Computed values

Compound, Space group, Functional, Remark, Result, experiment
lead metastannate, #38, DFT-PBE, -, volume 14.3 Å³ per atom, PbSnO3 (Fd-3m): volume 15.39 Å³/atom (diffraction)
Zn4S3Se, P3m1, Stillinger-Weber (force field), without LO-TO splitting, highest zone-center phonon frequency 465 cm⁻¹, -